CaRhGe3 in Pm-3n | r²SCAN | cell volume per atom 18.3 Å^3/atom
DyRh2B2 in I4/mmm | r²SCAN | mass density 9.56 g/cm^3 | E_hull (compound itself excluded from the hull) 41 meV per atom | density of states at the Fermi level 0.25 per eV per atom
ThScCu4 in F-43m | r²SCAN | bulk modulus K 108 GPa
(001) ScTa2C3 surface in Immm | r²SCAN | electron work function 3.51 eV
Mn2AlC in P63/mmc | r²SCAN | largest atomic magnetic moment 2.34 Bohr magnetons | magnetic polarization J 0.00 T | absolute spin polarisation at the Fermi level 0.00 % | energy advantage of parallel spin alignment over the best alternative arrangement -31 meV per magnetic atom
silver orthosilicate in P4_2/n | HSE06 | calculated band-gap energy 1.86 eV
Sr3SnSe2S2 in P3_1 | r2SCAN+rVV10 | cell volume per atom 28.7 Å^3/atom
Re35Cu in P-6m2, spin-unpolarized | r²SCAN | calculated band-gap energy 0.00 eV
HgCd6Te7 in R3 | DD-r2SCANH with spin-orbit coupling | calculated band-gap energy 1.26 eV
2H-indium arsenide | HSE06 | calculated band-gap energy 0.39 eV; vs experimental value: InAs (wurtzite, P63mc): band gap 0.48 eV (nanostructure, 10 K, polarized photocurrent spectroscopy)
WC-type VN in P-6m2 | LDA | cell volume per atom 8.2 Å^3/atom; vs experimental value: VN (Fm-3m): volume 8.77 Å³/atom (diffraction)
Fe6SnSb3 in P63/m | r²SCAN | magnetic moment per atom 1.63 μB/atom
PbBiCrO4 in P4_2/m | r²SCAN | shear modulus 18 GPa | modulus of elasticity 49 GPa
Na3LiBi4Se8 in R-3m | r2SCAN+rVV10 | enthalpy of formation -0.84 eV per atom
MgMn4N5 in I4/m | r²SCAN | bulk modulus K 218 GPa
Sc11Ti13N22 in C2/m | r²SCAN | bulk modulus K 227 GPa
Na2Ni2Mo3O12 in P2_12_12_1 | r2SCAN+U | bulk modulus K 64 GPa
EuTcO3 in Pnma | HSE06 | magnetic moment per atom 0.00 μB/atom
(001) YPt5As surface in P4/mmm | the study of adsorption in BEEF-vdW (on RPBE's structures) | BEEF-vdW ensemble spread of the H* binding energy 0.11 eV | BEEF-vdW ensemble spread of the O* binding energy 0.10 eV | spread of the difference between the H* and O* binding energies across the BEEF-vdW ensemble 0.10 eV
Heusler Cu2TiIn in Fm-3m, (110) surface | learned potential, on a structure that it relaxed and DFT didn't | CO adsorption energy E_ads by machine-learned force field (MLFF-optimised geometry, not re-optimised with DFT) -1.71 eV
Co7Ge2 in Cmcm, (001) surface, slab: large | r²SCAN | r²SCAN ΔE_ads(F) 0.03 eV
LiCaCd(BF4)F4 in I-4m2 | r²SCAN | calculated band-gap energy 6.12 eV
B82 Ni2In | r²SCAN | calculated band-gap energy 0.00 eV
Hf5Pb2B8 in R-3m | r²SCAN | magnetic moment per atom 0.00 μB/atom